DFT results

We ran r2SCAN on a free-standing 0.48 nm diameter [110] nanowire of RuSi (space group Pm-3m) (6 atoms per repeat, as Ru3Si3) and found that its calculated band gap is 0.09 eV. Experiment gives undoped RuSi (P213) a band gap of 0.31 eV (activated resistivity).
We ran transition-state theory on optB88-vdW//r2SCAN+rVV10 (no better than guessing on published processes) on the initial uptake of MoCl5 after the inhibitor acetylacetone (enol) (100 Pa; a full layer wherever it stays) on TiSi$_{2}$(001) (C54, bare) vs. SiO$_{2}$ (amorphous, 4.1 OH/nm²) (10 Pa precursor partial pressure) (remark: r2SCAN+rVV10 missed its lab check on sticking probabilities; first steps on ideal surfaces, not a film's selectivity; one patch of a glass that a learned potential made; the limits are for a further step that takes 1 s or no time; the slab has a lower form; this approach missed its lab check on selectivity; uptake on SiO2 may be too low; uptake on TiSi2(001) may be too high) and found that its lower limit of log10 of the uptake rate on TiSi2(001) over that on SiO2 (400 °C) is -3.0, its lower limit of log10 of the uptake rate on TiSi2(001) over that on SiO2 (550 °C) is -5.0, its upper limit of log10 of the uptake rate on TiSi2(001) over that on SiO2 (400 °C) is 0.4 and its upper limit of log10 of the uptake rate on TiSi2(001) over that on SiO2 (550 °C) is 1.0.